{"formula": "trigonal MgZnO2", "sg": "P3m1", "case": "substitutional nitrogen impurity at the oxygen site (site 1 of 8), with 4.17% nitrogen", "xc": "PBE", "theoretical widest band gap in the vicinity of the Fermi level [eV]": 1.129, "theoretical energy gap between occupied and unoccupied states [eV]": 0.000, "measured": "Mg0.5Zn0.5O (alloy): band gap 4.5 eV (film, metastable solid solution)"}
{"formula": "rhombohedral Li5Bi", "sg": "R32", "case": "(10-10) surface, 9.1-Å-thick slab", "xc": "vdW-DF-cx", "work function Φ [eV]": 3.05}
{"formula": "MnCr2S4", "sg": "I41/amd", "case": "In substituting for Mn, 1 in 4", "xc": "LDA", "remark": "doubtful: it includes the strain energy of another functional's geometry", "substitutional energy [eV]": -0.18}
{"formula": "monoclinic GaAlO3", "case": "(100) surface, 11.8-Å-thick slab", "xc": "HSE06@PBE", "theoretical direct gap Eg,dir [eV]": 5.112, "measured": "GaAlO3 (alloy, R-3c): band gap 6.45 eV (film, XPS energy-loss onset)"}
{"formula": "rock-salt AlAs", "sg": "Fm-3m", "case": "(001) surface, 10.5-Å-thick slab", "xc": "PBE", "remark": "doubtful: it includes the strain energy of another functional's geometry", "surface energy per unit area [J/m^2]": 0.31}
{"formula": "YCI", "case": "neutral iodine vacancy in a sheet, cell size N_atoms = 24", "xc": "r2SCAN", "remark": "doubtful", "work function Φ [eV]": 3.97}
{"formula": "PtNiAl3", "case": "(11-20) film, about 8 Å thick, with Ru for the outermost Al", "xc": "r2SCAN", "density of electronic states g(E) within roughly 0.2 eV on either side of the Fermi level [states/eV per atom]": 0.560, "spin polarisation near the Fermi level [%]": 2.41, "highest spin magnetic moment among all atomic sites [Bohr magnetons]": 0.621}
{"formula": "orthorhombic In2PBr", "sg": "Pmn21", "case": "(100) surface, 8.3-Å-thick slab", "xc": "RPBE", "VBM depth below vacuum [eV]": 4.83}
{"formula": "orthorhombic VNbN2", "sg": "Cmc21", "case": "(110) surface, 3.9-Å-thick slab", "xc": "PBE", "work function Φ [eV]": 2.79}
{"formula": "tetragonal HfZrO4", "sg": "I41/a", "case": "neutral hafnium vacancy, cell size N_atoms = 24", "xc": "BLYP", "net magnetic moment of the simulation cell (spin only) [Bohr magnetons]": 4, "highest spin magnetic moment among all atomic sites [Bohr magnetons]": 0.591}
{"formula": "rhombohedral AlBN2", "sg": "R3m", "case": "(11-20) surface, 8.5-Å-thick slab", "xc": "rev-vdW-DF2", "conduction band minimum below the vacuum level [eV]": 2.77}
{"formula": "tetragonal MgGeAs2", "sg": "I-42d", "xc": "SevenNet-0 (machine-learned potential)", "Voigt–Reuss–Hill shear modulus [GPa]": 14.68, "VRH Young's modulus [GPa]": 40.03, "C11 [GPa]": 67.37, "C12 [GPa]": 46.29, "C13 [GPa]": 39.76, "C33 [GPa]": 56.81}
{"formula": "hexagonal CsLuS2", "sg": "P63/mmc", "case": "neutral lutetium vacancy, cell size N_atoms = 32", "xc": "PBE", "remark": "doubtful", "net magnetic moment of the simulation cell (spin only) [Bohr magnetons]": 2.987, "highest spin magnetic moment among all atomic sites [Bohr magnetons]": 0.350}
{"formula": "monoclinic Bi2Sc2S3Te3", "sg": "Cm", "xc": "PET-OMat-S+D3(BJ) (machine-learned potential)", "formation energy from the elements [eV per atom]": -0.92}
{"formula": "δ-WN", "sg": "P-6m2", "case": "(11-20) surface, 7.1-Å-thick slab", "xc": "PBEsol", "work function Φ [eV]": 4.60, "measured": "WN (phase not stated): work function 5 eV"}
{"formula": "tetragonal Sc4InN5", "sg": "I4/mmm", "case": "(110) surface, 4.6-Å-thick slab", "xc": "PBE", "surface energy per unit area [J/m^2]": 1.02}
{"formula": "GeSSe", "sg": "P3m1", "case": "neutral S vacancy (site 2 of 2), 24-atom cell, from the pure elements", "xc": "PBE+D3(BJ)", "formation enthalpy [eV]": 1.42}
{"formula": "SnHfO4", "sg": "Cmmm", "xc": "HSE06@PBE", "theoretical widest band gap in the vicinity of the Fermi level [eV]": 4.197, "theoretical energy gap between occupied and unoccupied states [eV]": 4.197}
{"formula": "Cu2ScAlO4", "sg": "P-3m1", "case": "F substituting for O (next to 1 Cu), 1 in 16", "xc": "PBE", "theoretical widest band gap in the vicinity of the Fermi level [eV]": 1.675, "theoretical energy gap between occupied and unoccupied states [eV]": 0.000}
{"formula": "orthorhombic Ga2AlSb3", "sg": "Imm2", "xc": "PBEsol", "V/N [Å^3/atom]": 28.8}
{"formula": "trigonal Sn5Si7", "sg": "P3m1", "case": "neutral interstitial fluorine atom, cell size N_atoms = 36", "xc": "PBE", "remark": "doubtful", "net magnetic moment of the simulation cell (spin only) [Bohr magnetons]": 0.333, "highest spin magnetic moment among all atomic sites [Bohr magnetons]": 0.060}
{"formula": "orthorhombic CuIn4", "sg": "Ccce", "case": "(110) surface, 11.0-Å-thick slab", "xc": "PBEsol", "surface energy per unit area [J/m^2]": 0.64}
{"formula": "orthorhombic GeSe", "xc": "LDA", "theoretical bandgap energy [eV]": 0.60, "measured": "band gap 1.2 eV (optical)"}
{"formula": "cubic FePb2TaO6", "sg": "Fm-3m", "xc": "RPBE", "remark": "doubtful: it includes the strain energy of another functional's geometry", "formation energy from the elements [eV per atom]": -1.56}
{"formula": "monoclinic Pb3CdZnSe5", "sg": "Cm", "xc": "LAK", "theoretical bandgap energy [eV]": 1.19}
{"formula": "Zr3Si3N8", "sg": "R3", "case": "neutral N vacancy (next to 1 Si), 28-atom cell, from the pure elements", "xc": "PBEsol", "formation enthalpy [eV]": 3.28}
{"formula": "HfZr3O8", "sg": "Pmm2", "case": "Y substituting for Zr (site 1 of 2), 1 in 6", "xc": "PBEsol", "remark": "doubtful", "net magnetic moment of the simulation cell (spin only) [Bohr magnetons]": 0.422, "highest spin magnetic moment among all atomic sites [Bohr magnetons]": 0.063}
{"formula": "diamond cubic Si", "sg": "Fd-3m", "case": "(111) surface, 9.4 Å film, hydrogen-capped", "xc": "WC", "VBM depth below vacuum [eV]": 4.82}
{"formula": "monoclinic BaNCSCl", "sg": "P21/m", "case": "(010) surface, 7.0-Å-thick slab", "xc": "PBEsol+D3", "theoretical bandgap energy [eV]": 3.79}
{"formula": "orthorhombic Li2TaNbO6", "sg": "Amm2", "case": "(010) surface, 6.6-Å-thick slab", "xc": "PBE", "VBM depth below vacuum [eV]": 7.90}
{"formula": "hexagonal LuPdIn", "sg": "P-62m", "case": "substitutional tin impurity at the indium site, with 16.7% tin", "xc": "r2SCAN", "unit-cell edge length a [Å]": 7.677, "cell length c [Å]": 3.661, "mean dopant-site bond length (CN = 4) [Å]": 2.770, "relative change in volume per atom [%]": -0.252}
{"formula": "orthorhombic Ir2NiSi6", "sg": "Immm", "case": "(100) surface, 7.8-Å-thick slab", "xc": "PET-OMat-S (machine-learned potential)", "surface energy per unit area [J/m^2]": 1.31}